DFT results

ScB₂N₃(100) surface (space group No. 12), 5.3 Å film by PBE → calculated band gap Eg 0.00 eV
MoWO5 (space group Pm) by HSE03 → calculated band gap Eg 0.00 eV
α-quartz silica(0001) surface, 12.7 Å film by r2SCAN0+D4 → calculated band gap Eg 6.66 eV [measured: bulk SiO2 (quartz, P3121): band gap = 9.0 eV (approximate)]
ordered In₀.₇₅Ga₀.₂₅Te₀.₅Se₀.₅(100) surface (space group No. 5), 4.1 Å film by HSE06 → calculated band gap Eg 2.08 eV
zinc germanium nitride (space group No. 160) by r2SCANh → calculated band gap Eg 0.00 eV [measured: ZnGeN2 (orthorhombic, Pna21): band gap = 3.3 eV]
ordered In₀.₄Al₀.₆As₀.₄P₀.₆ (space group No. 8) by HSEsol → calculated band gap Eg 1.61 eV
γ-P3N5 (space group Imm2) by HSE06 → calculated band gap Eg 4.15 eV [measured: P3N5 (amorphous): optical gap = 5.1 eV (film, approximate value)]
ordered Cd₀.₂₅Zn₀.₇₅O (space group No. 38) by HSE06+D3(BJ)-ATM → calculated band gap Eg 1.94 eV [measured: Cd0.25Zn0.75O (alloy, P63mc): band gap = 2.46 eV (film, near-band-edge luminescence)]
ordered Ga₀.₂Al₀.₈P₀.₂As₀.₈(11-20) surface (space group No. 160), 6.0 Å film by PBEsol0 → calculated band gap Eg 1.59 eV
PtCuAl3 (space group P3m1), (11-20) surface, 8.5 Å film by RPBE → calculated band gap Eg 0.00 eV
LiH (space group Fm-3m) by r2SCAN → calculated band gap Eg 3.64 eV
ordered In₀.₅Ga₀.₅As₀.₅Sb₀.₅(11-20) surface (space group No. 160), 8.5 Å film by LDA → calculated band gap Eg 0.77 eV
AuGa₂, thin film exposing the (111) face, about 14 Å thick by PBE → calculated band gap Eg 0.00 eV
ZnCd2S3 (space group Cmc21) by PBEsol → calculated band gap Eg 1.35 eV
FeNiB₂(010) surface (space group No. 26), 7.8 Å film by LDA (remark: doubtful) → calculated band gap Eg 0.00 eV
carbon (space group No. 166), free-standing 2D crystal, 4 layers by SCC-DFTB+LJ (tight binding) → calculated band gap Eg 0.00 eV [measured: C (graphene, P6/mmm): band gap = 0.26 eV (film, epitaxial monolayer on SiC, substrate-induced gap)]
TiTa₂(0001) surface (space group No. 164), 8.5 Å film by PBE → calculated band gap Eg 0.00 eV
BAs (space group P63/mmc), sheet, 3 layers by HSEsol → calculated band gap Eg 0.38 eV [measured: bulk BAs (zincblende, F-43m): band gap = 1.82 eV]
ordered Sn₀.₅Ge₀.₅O₂(100) surface (space group No. 31), 4.6 Å film by PBEsol+D3(BJ) (remark: doubtful: the gap is so narrow that the bands may be crossed or inverted) → calculated band gap Eg 0.07 eV
RuCoSi₂, thin film exposing the (100) face, about 9 Å thick by PBE → calculated band gap Eg 0.00 eV
AgInTe2 (space group I-42d) by HSE06@PBE → calculated band gap Eg 0.88 eV [measured: band gap = 0.95 eV (photoconductivity)]
Cs₂Pt₃S₄ (space group No. 69) by r2SCAN → calculated band gap Eg 1.85 eV
ordered In₀.₅Ga₀.₅Se (space group No. 31) by HSE06@PBE → calculated band gap Eg 1.13 eV
monoclinic NaOH (space group P21/m), (010) surface, 6.7 Å film by HSE06@PBE → calculated band gap Eg 4.27 eV
Li₂AuGa(110) surface (space group No. 216), 10.9 Å film by PBE+rVV10L → calculated band gap Eg 0.00 eV
Cs₄PBr (space group No. 166) by PBE → calculated band gap Eg 0.00 eV
TiNbSi₄(110) surface (space group No. 22), 6.3 Å film by PBE → calculated band gap Eg 0.00 eV
ZrNiSi₂(010) surface (space group No. 31), 17.2 Å film by PBE → calculated band gap Eg 0.00 eV
In₃AlGa₂N₆(10-10) surface (space group No. 157), 5.1 Å film by PBE → calculated band gap Eg 0.57 eV
VCr (space group No. 221) by vdW-DF-cx → calculated band gap Eg 0.00 eV
GaTeCl (space group No. 58), free-standing 2D crystal, 1 layer by SCAN → calculated band gap Eg 2.64 eV
beryllium telluride(110) surface (space group No. 216), 5.9 Å film by HSE06@PBE → calculated band gap Eg 1.82 eV [measured: bulk BeTe (F-43m): band gap = 2.8 eV]